First-principles data

* rhombohedral Co3 Ta1 [R-3m]: r2SCAN meta-GGA average volume per atom 11.7 A^3/atom; vs experiment: volume = 12.21 Å³/atom (diffraction)
* monoclinic Au1 In1 [P21/m]: HSE06 hybrid DFT average volume per atom 21.1 A^3/atom
* Mo4Au3O12 [Im-3]: r2SCAN meta-GGA average volume per atom 11.9 A^3/atom
* tetragonal As1 B4 P3 [I-42m], -2% uniaxial strain along [001]: DFT (PBEsol) average volume per atom 11.9 A^3/atom
* tetragonal Al1 Hf2 Nb1 O8 [I-4m2], -0.8% biaxial strain in the (001) plane: SevenNet-l3i5 (machine-learned potential) average volume per atom 12.2 A^3/atom
* CO2-III, +1.2% uniaxial strain along [100]: HSE06+D3 average volume per atom 15.3 A^3/atom; vs experiment: unstrained CO2 (Pa-3): volume = 14.82 Å³/atom (150 K, diffraction)
* rhombohedral Be3 Cd1 S7 Zn3 [R3m]: PET-OMAD-S (machine-learned potential) average volume per atom 17.7 A^3/atom
* Ge3SnC6 [R3m]: rev-vdW-DF2 average volume per atom 11.7 A^3/atom
* 4H-Ag: mBEEF average volume per atom 17.5 A^3/atom; vs experiment: volume = 18.04 Å³/atom (diffraction)
* rhombohedral Ag1 Ti4 [R-3m]: MACE-MPA-0 (machine-learned potential) average volume per atom 17.5 A^3/atom
* tetragonal Ca1 Ge2 Mg2 [I4/mmm]: r2SCAN meta-GGA average volume per atom 22.1 A^3/atom
* trigonal Cr1 I6 Li1 Rb2 [P-3m1], -0.75% biaxial strain in the (0001) plane: DFT (PBEsol) average volume per atom 36.5 A^3/atom
* tetragonal Br5 Cl1 Hf1 Rb2 [I4mm]: PET-MAD-S 1.6 (machine-learned potential) average volume per atom 33.4 A^3/atom
* Y7LuC3N [R3m]: PET-OMat-S (machine-learned potential) average volume per atom 22.1 A^3/atom
* orthorhombic Al2 Cu3 Ni1 [Pmmm]: SevenNet-l3i5 (machine-learned potential) average volume per atom 12.3 A^3/atom
* Ga2TaBiO8 [Cmmm], at 6 GPa: r2SCAN meta-GGA average volume per atom 11.0 A^3/atom